{"compound": "BeCd3Te3S", "space_group": "R3m", "method": "DFT-r2SCAN", "mass density [g cm⁻³]": 5.426, "average distance from each atom to its closest neighbor [Å]": 2.455, "length of lattice vector a [Å]": 8.756, "c [Å]": 10.52, "mean distance between the cadmium site and the 4 closest atoms [Å]": 2.765}
{"compound": "InPt2Zr", "space_group": "No. 221", "method": "DFT-HSE06", "remark": "doubtful: it includes the strain energy of another functional's geometry", "relative energy vs. Fm-3m ordering [meV/atom]": 38.63}
{"compound": "AgPd8", "space_group": "No. 139", "system": "+1.2% biaxial strain in the (001) plane", "method": "DFT-PBEsol", "D(E) averaged from about 0.2 eV below to about 0.2 eV above E_F [states/eV per atom]": 1.825, "elastic strain energy [meV/atom]": 1.930, "mean in-plane stress σ_∥ (positive = tensile) [GPa]": 1.548}
{"compound": "CsTaCl6", "space_group": "F-43m", "method": "DFT-HSE06", "formation energy [eV/atom]": -1.7, "experiment": "CsTaCl6 (phase not stated): formation enthalpy -1410 kJ/mol (single crystal, 298 K)"}
{"compound": "Sr4PbSeI2", "space_group": "P2/m", "method": "DFT-HSE06", "calculated bandgap [eV]": 0.3}
{"compound": "Zn5Mo", "space_group": "No. 189", "method": "optB88-vdW", "D(E) averaged from about 0.2 eV below to about 0.2 eV above E_F [states/eV per atom]": 0.490}
{"compound": "ZnGeTe2", "space_group": "No. 123", "method": "DFT (LDA)", "D(E) averaged from about 0.2 eV below to about 0.2 eV above E_F [states/eV per atom]": 0.333, "Fermi velocity averaged over the Fermi surface [10⁵ m/s]": 4.766}
{"compound": "Pb3SSe2", "space_group": "No. 15", "method": "DFT-r2SCAN", "formation energy [eV/atom]": -0.7}
{"compound": "Sc3CoPt2", "space_group": "P4/mmm", "method": "DFT-PBEsol", "net spin moment [Bohr magnetons per atom]": 0.1}
{"compound": "RuTi2Si2", "space_group": "No. 127", "method": "DFT-PBEsol", "formation energy [eV/atom]": -0.8}
{"compound": "WHfS2Te2", "space_group": "No. 156", "method": "r2SCAN+rVV10", "D(E) averaged from about 0.2 eV below to about 0.2 eV above E_F [states/eV per atom]": 0.227}
{"compound": "LaLi2KCl6", "space_group": "No. 146", "method": "DFT-PBEsol", "formation energy [eV/atom]": -2.1}
{"compound": "Fe3Ge", "space_group": "No. 221", "system": "+2% uniaxial strain along [001]", "method": "DFT-PBEsol", "μ_orb of the most magnetic element [μ_B]": 0.057, "elastic strain energy [meV/atom]": 1.411, "uniaxial stress (+ tensile, − compressive) [GPa]": 2.240}
{"compound": "Ta2NaLiO6", "space_group": "No. 38", "method": "r2SCAN+rVV10", "conduction-band effective mass [m0]": 0.48}
{"compound": "MoBaPO6", "space_group": "No. 149", "method": "DFT-r2SCAN", "conduction-band effective mass [m0]": 1.12}
{"compound": "rock salt InTe", "method": "DFT-HSE06", "D(E) averaged from about 0.2 eV below to about 0.2 eV above E_F [states/eV per atom]": 0.438, "Fermi velocity averaged over the Fermi surface [10⁵ m/s]": 10.48}
{"compound": "WCl6", "space_group": "R-3", "system": "at 6 GPa", "method": "r2SCAN+rVV10", "volume per atom [Å3/atom]": 20, "experiment": "WCl6 (R-3) at ambient pressure: volume 25.50 Å³/atom (diffraction)"}
{"compound": "WO3", "space_group": "No. 191", "method": "DFT-PBEsol", "volume per atom [Å3/atom]": 11, "experiment": "WO3 (P21/c): volume 13.24 Å³/atom (diffraction)"}
{"compound": "MoCa2SrN4", "space_group": "No. 31", "method": "r2SCANh", "calculated bandgap [eV]": 3.6}
{"compound": "TiMoCo3Pt3", "space_group": "P-4m2", "system": "-0.75% biaxial strain in the (001) plane", "method": "EAM (force field)", "elastic strain energy [meV/atom]": 0.806, "mean in-plane stress σ_∥ (positive = tensile) [GPa]": -1.267}
{"compound": "ZrAl3-type InPd3", "system": "+1% biaxial strain in the (001) plane", "method": "DFT-r2SCAN", "remark": "doubtful: the average over energy may be far from the value at the Fermi level itself, and can even change the other way", "D(E) averaged from about 0.2 eV below to about 0.2 eV above E_F [states/eV per atom]": 0.336}
{"compound": "TaS2", "space_group": "No. 166", "system": "-3% uniaxial strain along [11-20]", "method": "r2SCAN+rVV10", "calculated bandgap [eV]": 0.0}
{"compound": "CH6BF4N3", "space_group": "No. 160", "system": "at 2 GPa", "method": "PBEsol+D3(BJ)", "harmonic average of the effective mass of holes over crystal directions [m0]": 3.132}
{"compound": "Ag2TeBr6", "space_group": "No. 148", "system": "R3 order with 33% unlike pairs", "method": "r2SCAN+D3(BJ)", "formation energy [eV/atom]": -0.4}